When CoNi3Si4 [R3, no. 146] is calculated with DFT-PBEsol, the density of states within about 0.2 eV of the Fermi level is 0.303 states/eV per atom.

We ran optB88-vdW on Fe2PdPt3Ni2 [Pmmm] and found that its density of states within about 0.2 eV of the Fermi level is 0.938 states/eV per atom, its spin polarisation near the Fermi level is -56.75 % and its largest spin moment on one atom is 3.048 μB.

When FeCoNi [Imm2, no. 44] (biaxially strained by +1% in the (001) plane) is calculated with DFT (LDA), the density of states within about 0.2 eV of the Fermi level is 1.229 states/eV per atom, the mean Fermi velocity is 2.341 10⁵ m/s, the spin polarisation near the Fermi level is -70.66 % and the largest spin moment on one atom is 2.526 μB.

We ran DFT (LDA) on CSi2 [P-3m1] and found that its density of states within about 0.2 eV of the Fermi level is 0.220 states/eV per atom.

When MnFe3 [C2/m, no. 12] (ε_[100] = +1.5%, uniaxial) is calculated with DFT-PBEsol, the density of states within about 0.2 eV of the Fermi level is 1.609 states/eV per atom and the mean Fermi velocity is 2.933 10⁵ m/s.

When InGaNAs [Pm] is calculated with PBE+D4, the density of states within about 0.2 eV of the Fermi level is 0.104 states/eV per atom.

We ran DFT-r2SCAN on Ti [Im-3m, no. 229] (pressure: 10 GPa) and found that its density of states within about 0.2 eV of the Fermi level is 1.962 states/eV per atom and its mean Fermi velocity is 3.329 10⁵ m/s.

We ran LAK on TiMoIr3Co3 [P-4m2, no. 115] (biaxially strained by +2% in the (001) plane) and found that its density of states within about 0.2 eV of the Fermi level is 0.544 states/eV per atom, its energy relative to the unstrained cell is 13.81 meV/atom and its mean in-plane stress, positive in tension is 8.059 GPa.

We ran DFT-PBEsol on AuZn [P63/mmc, no. 194] (keeping the AuSn lattice) and found that its density of states within about 0.2 eV of the Fermi level is 0.251 states/eV per atom.

When Zr2CN [P4/mmm, no. 123] (ε_[001] = -3%, uniaxial) is calculated with DFT (LDA), the density of states within about 0.2 eV of the Fermi level is 0.243 states/eV per atom, the mean Fermi velocity is 8.116 10⁵ m/s, the energy relative to the unstrained cell is 20.02 meV/atom and the uniaxial stress, positive in tension is -18.62 GPa.

When NbN [Fm-3m] is calculated with r2SCAN+rVV10, the density of states within about 0.2 eV of the Fermi level is 0.497 states/eV per atom and the mean Fermi velocity is 8.318 10⁵ m/s.

We ran DFT-r2SCAN on TiS2 [P-3m1, no. 164] (biaxially strained by +1.5% in the (0001) plane) (remark: doubtful) and found that its density of states within about 0.2 eV of the Fermi level is 0.071 states/eV per atom.

We ran DFT-PBE on FeB-type YNi [Pnma] (-0.8% biaxial strain in the (001) plane) and found that its density of states within about 0.2 eV of the Fermi level is 0.750 states/eV per atom.

We ran DFT-r2SCAN on In5Sn [R32, no. 155] and found that its density of states within about 0.2 eV of the Fermi level is 0.476 states/eV per atom.

When CoCu [R-3m, no. 166] (pressure: 10 GPa) is calculated with DFT-PBE, the density of states within about 0.2 eV of the Fermi level is 0.923 states/eV per atom, the mean Fermi velocity is 3.547 10⁵ m/s, the spin polarisation near the Fermi level is -62.69 % and the largest spin moment on one atom is 1.553 μB.

We ran DFT-PBEsol on Cu2NiSn [Amm2, no. 38] (biaxially strained by +2% in the (001) plane) and found that its density of states within about 0.2 eV of the Fermi level is 0.432 states/eV per atom, its energy relative to the unstrained cell is 6.358 meV/atom and its mean in-plane stress, positive in tension is 3.973 GPa.

When MnAu2 [I4/mmm, no. 139] is calculated with rSCAN, the density of states within about 0.2 eV of the Fermi level is 0.317 states/eV per atom, the mean Fermi velocity is 8.673 10⁵ m/s, the spin polarisation near the Fermi level is -13.44 % and the largest spin moment on one atom is 4.110 μB. Measurements on MnAu2 (I4/mmm) find an ordered moment of 3.5 μB (for Mn).

When HfTiVN3 [P3m1] (-0.8% biaxial strain in the (10-10) plane) is calculated with AM05, the density of states within about 0.2 eV of the Fermi level is 0.472 states/eV per atom, the energy relative to the unstrained cell is 2.268 meV/atom and the mean in-plane stress, positive in tension is -4.631 GPa.

We ran DFT-PBEsol on PtSiCSn [P3m1, no. 156] (pressure: 12 GPa) and found that its density of states within about 0.2 eV of the Fermi level is 0.261 states/eV per atom.

When TiRu3Al6 [Amm2, no. 38] (biaxially strained by +2% in the (010) plane, cell otherwise fixed) is calculated with r2SCAN+rVV10, the density of states within about 0.2 eV of the Fermi level is 0.362 states/eV per atom.

We ran DFT-PBEsol on TaNbN2 [P4/mmm] (remark: doubtful) and found that its density of states within about 0.2 eV of the Fermi level is 0.461 states/eV per atom.

We ran PBE+D3(BJ) on AuInO2 [P4mm] and found that its density of states within about 0.2 eV of the Fermi level is 0.600 states/eV per atom and its mean Fermi velocity is 2.222 10⁵ m/s.

When CaCuP [P63/mmc] is calculated with vdW-DF-cx, the density of states within about 0.2 eV of the Fermi level is 0.143 states/eV per atom.

When ZrRuSi [P-62m, no. 189] (pressure: 6 GPa) is calculated with DFT (LDA) (remark: doubtful), the density of states within about 0.2 eV of the Fermi level is 0.435 states/eV per atom.